Compound; Space group; System; measured; Functional; Remark; Result
monoclinic Ti4Sc2C3; C2/m; -; -; GGA-PBEsol; without LO-TO splitting; highest-frequency Γ mode without LO–TO splitting 626 cm-1
tetragonal InSb; I4/m; -; InSb (F-43m): volume 33.85 Å³/atom (diffraction); HISS; -; cell volume per atom 27.5 Å³ per atom
cubic IrScMgGe; F-43m; -; -; TASK; -; effective mass of electrons 0.29 mₑ
tetragonal InTa3; P4/mmm; -; -; PET-MAD-S 1.6 (machine-learned potential); -; "single-crystal elastic constant C44 76.88 GPa; Hill-averaged Poisson ratio 0.314; polycrystalline longitudinal sound velocity 3.914 km/s; transverse elastic wave velocity in the polycrystal 2.039 km/s; Debye temperature (elastic) 256.1 K"
In2CH2; P-3m1; -; -; LDA; -; formation energy from the elements 0.63 eV per atom
Al2PBi; Pmc21; -; -; r²SCAN; without LO-TO splitting; highest-frequency Γ mode without LO–TO splitting 418 cm-1
orthorhombic P2Te5; Fdd2; -; -; evGW0@r2SCAN; -; computed band gap 1.08 eV
tetragonal Sn2BaGe2; I4/mmm; -; -; GGA-PBEsol; -; softest optical mode frequency at q = 0 (negative if unstable) 62.19 cm-1
Cu3Au-type Pt3Mn; -; +0.8% isotropic strain within the (110) plane; unstrained Pt3Mn (Cu3Au type, Pm-3m): ordered moment 3.6 μB (for Mn, 77 K, neutron diffraction and magnetization); WC; -; "electronic DOS in a window of about ±0.2 eV centered on the Fermi energy 0.821 states/eV per atom; average Fermi velocity 4.057 10⁵ m/s; spin polarisation of the electronic states near the Fermi level 24.13 %; largest on-site spin moment 3.796 Bohr magnetons"
MoPt; Pmma; +1.2% shear strain between [010] and [001]; -; HISS; without LO-TO splitting; highest-frequency Γ mode without LO–TO splitting 239 cm-1
TiRuO3; R-3; -; -; MACE-MPA-0 (machine-learned potential); "doubtful: it relaxed to a cell whose proportions differ from the given one's by over 8%; without LO-TO splitting"; highest-frequency Γ mode without LO–TO splitting 548 cm-1
trigonal ZnHg2MgTe4; P3m1; -; -; RS-DDH; -; computed band gap 0.75 eV